DFT results

CdZnSSe (space group P3m1), As atom occupying a S lattice site (next to 3 Cd and 1 Zn), substituted fraction x = 1/8 by HSE06 hybrid DFT -> theoretical gap between filled and empty levels 0.000 eV
3C-SiC (space group F-43m), Ga substituting for Si, 1 in 16 by GFN1-xTB (tight binding) -> theoretical widest gap near the Fermi level 1.925 eV, theoretical gap between filled and empty levels 0.000 eV; vs measured: undoped SiC (cubic, F-43m): band gap = 2.39 eV (300 K)
antifluorite Rb2S (space group Fm-3m) by r2SCAN meta-GGA -> mean electron mass 0.36 m_e
InGaAl4As6 (space group C222, No. 21) by PET-OMat-S (machine-learned potential) -> longitudinal speed of sound in a polycrystal 5.136 km/s, transverse speed of sound in a polycrystal 2.942 km/s, elastic Debye temperature 335.1 K
wurtzite-stannite Li$_{2}$CdGeS$_{4}$ by r2SCAN meta-GGA -> mean electron mass 0.30 m_e
LiCo$_{6}$P$_{4}$ (space group P$\bar{6}$m2), Te atom occupying a P lattice site (9-fold site), 25% Te doping by r2SCAN meta-GGA -> lattice constant a 6.803 Å, mean distance from the doped site to its 9 nearest neighbours 2.456 Å, change in volume per atom 10.65 %
half-Heusler MnNiAs, (110) slab, 8.0 Å thick film by DFT-LDA -> work function 4.4 eV
Cs$_{2}$Se (cesium selenide) (space group Pnma), (001) slab, 16.0 Å thick film by DFT-LDA -> ionization energy 3.0 eV
ordered W$_{0.5}$Mo$_{0.5}$O$_{3}$ (space group P4mm) by r2SCAN meta-GGA -> lattice constant a 5.296 Å, lattice constant c 4.013 Å
beta-molybdenum monoboride, (001) slab, 6.1 Å thick film by r2SCAN meta-GGA (remark: doubtful: it includes the strain energy of another functional's geometry) -> surface energy 3.6 J/m2
dhcp cobalt (space group P6$_{3}$/mmc), (0001) slab, 14.1 Å thick film by DFT-LDA -> density of states within about 0.2 eV of the Fermi level 0.930 states/eV per atom, spin polarisation near the Fermi level -63.60 %, largest spin moment on one atom 1.705 μB
Sn3Se2S4 (space group P-1) by MACE-MPA-0+D3(BJ) (machine-learned potential) -> shear modulus (Hill average) 23.96 GPa, Young's modulus (Hill average) 59.36 GPa, Poisson's ratio (Hill average) 0.239
ZrTi$_{5}$N$_{6}$ (space group C2/m), (010) slab, 13.7 Å thick film by DFT (PBE) -> density of states within about 0.2 eV of the Fermi level 0.432 states/eV per atom
wurtzite gallium antimonide (space group P6$_{3}$mc), (11$\bar{2}$0) slab, 8.6 Å thick film by DFT (PBEsol) -> theoretical smallest direct gap 1.278 eV; vs measured: GaSb (P63mc): band gap = 0.84 eV (nanostructure, monochromated valence EELS onset)
NbWS$_{2}$Te$_{2}$ (space group P$\bar{6}$m2) by rSCAN -> density of states within about 0.4 eV of the Fermi level 0.512 states/eV per atom
SiPCl (space group P1), Te atom occupying a Cl lattice site, substituted fraction x = 1/10 by r²SCAN+D4 (remark: doubtful: it includes the strain energy of another functional's geometry) -> substitution energy 1.8 eV